First-principles data

crystal  symmetry  case  method  computed electronic band gap [eV]  experiment
tetragonal Ta4Nb2MoW5  No. 107  -  r2SCAN meta-GGA  0.00  -
inverse Heusler Ti2CoAl  -  -  WC  0.00  -
W  Pm-3n  -  r²SCAN+SOC  0.00  band gap 0 eV (β, a metal, no gap)
tetragonal CsRbMg2Sb2  No. 99  -  DD-r²SCANH  1.87  -
trigonal BaPtWO6  No. 149  -  r²SCAN0+SOC  4.10  -
monoclinic YSc2GaN4  No. 6  -  r²SCAN+SOC  2.22  -
LaLuAg2O2  Imma  -  optB88-vdW  0.00  -
rhombohedral CsCu2BiCl6  No. 148  at 1.5 GPa  DFT-LDA  2.07  -
orthorhombic TaRh2  No. 65  -1.6% biaxial strain parallel to (001)  HSE06 hybrid DFT  0.00  -
monoclinic Ga3AlN2P2  No. 8  +0.75% strain applied along the [010] axis  HSE06 hybrid DFT  0.94  -
orthorhombic In2Ga2AlAs5  No. 44  -  HSE06 hybrid DFT  1.10  -
tetragonal Sc4SiSe3  No. 139  +2% strain applied along the [100] axis  WC  0.00  -
trigonal TiZrTaSe6  No. 156  +1.5% biaxial strain parallel to (0001)  HSE06 hybrid DFT  0.00  -
tetragonal CdAl2O4  No. 111  -  r2SCAN meta-GGA  2.99  -
rhombohedral Ge2HfN4  No. 160  -  HSEsol  2.17  -
orthorhombic B2NP  No. 31  -  PBE0  2.00  -
rhombohedral HgZn4STe4  No. 160  -  HSE06 hybrid DFT  0.70  -
monoclinic TiTeH2  No. 8  -  HSE06 hybrid DFT  0.00  -
rhombohedral MgCd3S2Se2  No. 160  at 6 GPa  DFT (PBEsol)  0.95  -
LaPdSb  F-43m  -  HSE06 hybrid DFT  0.62  -
orthorhombic SrCO3  No. 44  -  r2SCAN meta-GGA  5.10  -
MgCd2S3  P3m1  -  GW (G0W0@PBE)  2.52  -
CsIrTe2  R-3m  +2.25% uniaxial strain along [0001], other dimensions held  DD-r²SCANH  1.59  -
rhombohedral CdZn3Se4  No. 160  -  evGW0@r²SCAN  2.10  CdZn3Se4 (alloy, F-43m): band gap 2.46 eV (film, 15 K, photoluminescence)
rhombohedral PbHfO3  No. 160  -  HSE06 hybrid DFT  4.16  PbHfO3 (perovskite, Pbam): band gap 3.4 eV (optical measurement)
In5AlP6  P3m1  on the lattice of In5AlAs6  DFT (PBEsol)  0.30  -
orthorhombic Al2Ga2N2PAs  No. 42  -  r²SCAN+SOC  0.00  -
DyIrSi3  I4mm  -  HSE12s  0.00  -
rhombohedral Cd2Sn2S3Se  No. 160  in the Pb2Sn2S3Se lattice  GW (G0W0@r²SCAN)  0.72  -
tetragonal SrMgTi2N4  No. 99  -  GW (G0W0@r²SCAN)  1.94  -
orthorhombic Hf2CrN3  No. 71  -  HISS  0.00  -
trigonal Ga2AlBN4  No. 156  -  r2SCAN meta-GGA  3.35  -